{"formula": "Ba2LuZrHO5", "sg": "I4mm", "xc": "r²SCAN", "magnetic moment [μB per atom]": 0.0}
{"formula": "Ti2Mn2F15", "sg": "P21, no. 4", "case": "(001) face", "xc": "r²SCAN+U+rVV10", "ionization potential [eV]": 10.3}
{"formula": "Ga5Ni8Mn3", "sg": "Pm-3m, no. 221", "xc": "r²SCAN", "magnetic moment [μB per atom]": 0.9}
{"formula": "Pb2Cu2Nb3", "sg": "P4/mmm, no. 123", "xc": "r²SCAN", "calculated bandgap [eV]": 0.0}
{"formula": "Ti4NaSiN3", "sg": "Cmcm, no. 63", "xc": "r²SCAN", "magnetic moment [μB per atom]": 0.0}
{"formula": "YZr2N", "sg": "P-3m1", "xc": "r²SCAN", "enthalpy of formation [eV per atom]": -0.9}
{"formula": "Dy2CdO2B2H8Br2", "sg": "P-3, no. 147", "xc": "r²SCAN+rVV10", "remark": "4f moments left out", "magnetic moment [μB per atom]": 0.0}
{"formula": "TiScCu2SrNaS6", "sg": "P21, no. 4", "case": "(10-1) face, against: TiO2", "xc": "r²SCAN", "depth of the valence band maximum below the vacuum level in semilocal DFT [eV]": 4.41, "semilocal EA [eV]": 3.97}
{"formula": "PdSr4Se3", "sg": "R-3m, no. 166", "xc": "r²SCAN+rVV10", "density [g cm⁻³]": 4.78, "decomposition energy (negative if stable) [meV per atom]": 73, "cohesive energy (E_coh) [eV per atom]": 4.40}
{"formula": "BeMgF4", "sg": "I41/a, no. 88", "xc": "r²SCAN", "magnetic moment [μB per atom]": 0.0}
{"formula": "BeWN2", "sg": "P63mc", "xc": "r²SCAN+rVV10", "enthalpy of formation [eV per atom]": -1.0}
{"formula": "SnHgAg2S4", "sg": "I-4, no. 82", "xc": "r²SCAN+rVV10", "magnetic moment [μB per atom]": 0.0}
{"formula": "DyFrSe2", "sg": "R-3m, no. 166", "xc": "the study of doping limits (r²SCAN+rVV10, against HSE06's band edges)", "EF − EV at the p-type doping limit [eV]": -0.48, "EC − EF at the n-type doping limit [eV]": -0.91, "max(n-type doping limit below CBM, p-type doping limit above VBM) [eV]": -0.48}
{"formula": "RhY3Sb3", "sg": "P3m1, no. 156", "xc": "r²SCAN", "V/N [Å3/atom]": 27}
{"formula": "Pd3ErGe2", "sg": "C2/m, no. 12", "case": "(11-3) face", "xc": "r²SCAN", "work function φ [eV]": 4.4}
{"formula": "Al7O2", "sg": "P-3m1, no. 164", "xc": "r²SCAN+rVV10", "bulk modulus B0 [GPa]": 114}
{"formula": "B7C2N7", "sg": "Cm", "xc": "r²SCAN", "V/N [Å3/atom]": 9}
{"formula": "MnHgGe2Te2O12", "sg": "P-3, no. 147", "xc": "r²SCAN+U", "enthalpy of formation [eV per atom]": -1.5}
{"formula": "YCsTe2", "sg": "P63/mmc, no. 194", "xc": "r²SCAN+rVV10", "magnetic moment [μB per atom]": 0.0}
{"formula": "Ba2Mo2O5HF7", "sg": "P1, no. 1", "xc": "r²SCAN", "bulk modulus B0 [GPa]": 39}
{"formula": "ZnInO5P", "sg": "C2/c, no. 15", "xc": "r²SCAN+rVV10", "bulk modulus B0 [GPa]": 151}
{"formula": "Li2Mg22N7F25", "sg": "Pmm2", "xc": "r²SCAN+rVV10", "enthalpy of formation [eV per atom]": -2.9}
{"formula": "Ga2Ta4C3", "sg": "P-3m1, no. 164", "xc": "r²SCAN", "density [g cm⁻³]": 12.42, "decomposition energy (negative if stable) [meV per atom]": 32, "cohesive energy (E_coh) [eV per atom]": 7.23, "DOS(EF) [per eV per atom]": 0.25}
{"formula": "Pb3O4", "sg": "P21/c, no. 14", "xc": "DD-r²SCANH with spin-orbit coupling", "calculated bandgap [eV]": 3.5, "observed": "Pb3O4 (red lead, P42/mbc): band gap = 2.14 eV"}
{"formula": "W4Ta", "sg": "I4/mmm, no. 139", "case": "(107) face", "xc": "r²SCAN", "work function φ [eV]": 4.6}
{"formula": "ErCl2", "sg": "P63/mmc, no. 194", "xc": "r²SCAN+D4", "V/N [Å3/atom]": 25}
{"formula": "Li29Zn2O(CN2)15(NH2)", "sg": "P1, no. 1", "xc": "r²SCAN", "bulk modulus B0 [GPa]": 49}
{"formula": "Ni9SiB2", "sg": "Pnma", "xc": "r²SCAN", "density [g cm⁻³]": 8.20, "decomposition energy (negative if stable) [meV per atom]": 57, "cohesive energy (E_coh) [eV per atom]": 5.16, "DOS(EF) [per eV per atom]": 0.69}
{"formula": "CsC8", "sg": "P6/mmm, no. 191", "xc": "r²SCAN+rVV10", "density [g cm⁻³]": 3.00, "decomposition energy (negative if stable) [meV per atom]": 5, "cohesive energy (E_coh) [eV per atom]": 7.02, "DOS(EF) [per eV per atom]": 0.21}
{"formula": "BiCe11O24", "sg": "P-3m1, no. 164", "xc": "HSE", "calculated bandgap [eV]": 0.7}
{"formula": "BiO2", "sg": "P21/c, no. 14", "xc": "HSE", "calculated Eg^dir [eV]": 1.37, "observed": "BiO2 (C2/c): optical gap = 2.0 eV (at an unstated temperature)"}
{"formula": "RbZn4SbTe3O16", "sg": "P2/m", "xc": "r²SCAN", "V/N [Å3/atom]": 14}